DFT results

[r2SCAN meta-GGA] CsNO3 (space group P31): a-axis length = 10.917 Å, unit cell dimension c = 7.738 Å [lab value: a = 10.902, c = 7.74 Å (diffraction)]
[vdW-DF3-opt2] LiCaAlF6 (space group P-31c): a-axis length = 5.014 Å, unit cell dimension c = 9.624 Å [lab value: a = 5.008, c = 9.643 Å]
[r²SCANh] PrRu4P12 (space group Im-3): a-axis length = 8.052 Å [lab value: a = 8.052 Å (filled skutterudite)]
[r2SCAN meta-GGA] LaAl (space group Cmcm, No. 63): a-axis length = 9.473 Å, unit-cell parameter b = 7.793 Å, unit cell dimension c = 5.756 Å
[r²SCAN+D4] AgPd(IO₃)₃ (space group P1̄, No. 2): a-axis length = 7.224 Å, unit-cell parameter b = 7.992 Å, unit cell dimension c = 8.551 Å, α = 63.14 degrees, β angle = 76.23 degrees, unit cell angle ∠(a, b) = 82.35 degrees
[vdW-DF-cx] zinc-blende beryllium monosulfide: a-axis length = 4.864 Å [lab value: a = 4.85 Å (zincblende, 298 K)]
[RPBE] B2 ruthenium monoaluminide: a-axis length = 3.021 Å [lab value: a = 2.992 Å (diffraction)]
[B3LYP] ScAg2 (space group I4/mmm): a-axis length = 3.606 Å, unit cell dimension c = 9.026 Å [lab value: a = 3.519, c = 8.992 Å (MoSi2 type)]
[vdW-DF3-opt2] demicheleite-(I) (BiSI) (space group Pnma): a-axis length = 8.500 Å, unit-cell parameter b = 4.169 Å, unit cell dimension c = 10.303 Å [lab value: a = 8.46, b = 4.14, c = 10.15 Å (diffraction, on the paper's own axes)]
[revPBE] B2 ScRh (space group Pm-3m): a-axis length = 3.249 Å [lab value: a = 3.206 Å (CsCl type)]
[DFT (PBE)] ErVO4 (space group I41/amd): a-axis length = 7.134 Å, unit cell dimension c = 6.272 Å [lab value: a = 7.1, c = 6.279 Å (zircon)]
[AM05] vacancy-ordered double perovskite Rb2SnBr6 (space group Fm-3m): a-axis length = 10.925 Å [lab value: a = 10.6 Å (J1_1 (K2PtCl6 type), diffraction)]
[optB88-vdW] C15 GdFe₂ (space group Fd3̄m, No. 227): a-axis length = 7.254 Å [lab value: a = 7.39 Å (MgCu2 type (C15), X-ray diffraction)]
[r2SCAN meta-GGA] zirconium silicon sulfide (ZrSiS) (space group P4/nmm, No. 129): a-axis length = 3.553 Å, unit cell dimension c = 8.129 Å [lab value: a = 3.544, c = 8.055 Å (tetragonal layered, powder XRD)]
[DFT (PBE)] YNiGe₃ (space group Cmmm, No. 65): a-axis length = 4.111 Å, unit-cell parameter b = 21.702 Å, unit cell dimension c = 4.104 Å [lab value: a = 4.054, b = 21.52, c = 4.062 Å (orthorhombic SmNiGe3-type, 300 K, Cmmm setting, powder x-ray diffraction with Si reference, on the paper's own axes)]
[optB86b-vdW] SrBi2O6 (space group P-31m): a-axis length = 5.617 Å, unit cell dimension c = 5.326 Å [lab value: a = 5.541, c = 5.34 Å (diffraction)]
[vdW-DF-cx] lead tetroxide (Pb₃O₄) (space group P4₂/mbc, No. 135): a-axis length = 8.834 Å, unit cell dimension c = 6.676 Å [lab value: a = 8.815, c = 6.565 Å (minium)]
[vdW-DF-cx] kagome Fe₃Sn₂ (space group R3̄m, No. 166): a-axis length = 5.261 Å, unit cell dimension c = 19.470 Å [lab value: a = 5.344, c = 19.845 Å (rhombohedral)]
[r²SCAN+D4] LaNi₁₂B₆ (space group Cmc2₁, No. 36): a-axis length = 9.509 Å, unit-cell parameter b = 7.328 Å, unit cell dimension c = 10.964 Å [lab value: a = 9.598, b = 7.414, c = 11.075 Å (diffraction, on the paper's own axes)]
[optB86b-vdW] CsGdCdSe₃ (space group Cmcm, No. 63): a-axis length = 4.285 Å, unit-cell parameter b = 15.783 Å, unit cell dimension c = 11.129 Å [lab value: a = 4.278, b = 15.832, c = 11.155 Å (153 K, diffraction, on the paper's own axes)]
[DFT-LDA] CsOs2O6 (space group Fd-3m): a-axis length = 10.050 Å [lab value: a = 10.148 Å (beta-pyrochlore, cubic, 300 K, powder XRD)]
[BLYP] NH4Cl (space group P-43m): a-axis length = 3.961 Å
[RPBE] Na₃MoO₄Cl (space group P4/nmm, No. 129): a-axis length = 7.761 Å, unit cell dimension c = 5.526 Å [lab value: a = 7.494, c = 5.341 Å (296 K, diffraction)]
[revPBE] BaYb2CuO5 (space group Pnma): a-axis length = 12.227 Å, unit-cell parameter b = 5.677 Å, unit cell dimension c = 7.348 Å [lab value: a = 12.065, b = 5.615, c = 7.057 Å (diffraction, on the paper's own axes)]
[B3LYP] monticellite (calcium magnesium orthosilicate) (space group Pnma, No. 62): a-axis length = 11.203 Å, unit-cell parameter b = 6.401 Å, unit cell dimension c = 4.848 Å [lab value: a = 11.105, b = 6.381, c = 4.821 Å (diffraction, on the paper's own axes)]
[PBE+D3] perovskite strontium metagermanate: a-axis length = 3.827 Å
[BLYP] A15 trichromium silicide: a-axis length = 4.565 Å [lab value: a = 4.555 Å (A15)]
[r²SCAN+rVV10] rutile tin(IV) oxide: a-axis length = 4.745 Å, unit cell dimension c = 3.199 Å [lab value: a = 4.72, c = 3.16 Å (rutile type)]
[r2SCAN meta-GGA] inverse spinel diiron nickel tetraoxide (space group Imma, No. 74): a-axis length = 5.886 Å, unit-cell parameter b = 5.885 Å, unit cell dimension c = 8.264 Å
[r²SCAN+D3] full-Heusler Ni₂NbSn: a-axis length = 6.118 Å [lab value: a = 6.16 Å (experimental value quoted from Boff 1996)]
[BLYP] PrNi₅ (space group P6/mmm, No. 191): a-axis length = 5.079 Å, unit cell dimension c = 4.029 Å [lab value: a = 4.957, c = 3.976 Å (CaCu5 type)]
[BLYP] NbCo₃ (space group P6₃mc, No. 186): a-axis length = 4.768 Å, unit cell dimension c = 15.699 Å